DFT results

Crystal	Symmetry	Method	Incompressibility [GPa]	experiment
FeCr2O4	Fd-3m	vdW-DF2	157	bulk modulus 184.8 GPa (normal spinel, literature compression study)
H-phase Ti2CS	-	SCAN	192	bulk modulus 145 GPa (sound velocities)
lithium metagermanate	Cmc2_1, #36	hybrid DFT (HSE06)	73	-
sursassite (Mn2Al3Si3O11(OH)3)	-	BEEF-vdW	124	-
elemental chromium	Im-3m, #229	r2SCAN0	84	bulk modulus 160.1 GPa (293 K)
fluorite-type strontium dichloride	Fm-3m, #225	revPBE+D3	34	bulk modulus 34.3 GPa
ZrW2O8	P213	RPBE	75	bulk modulus 74.5 GPa (alpha, cubic, 300 K, resonant ultrasound)
filled skutterudite LaFe4Sb12	-	DFT (r2SCAN)	72	bulk modulus 89 GPa (skutterudite, 298 K, 99% dense)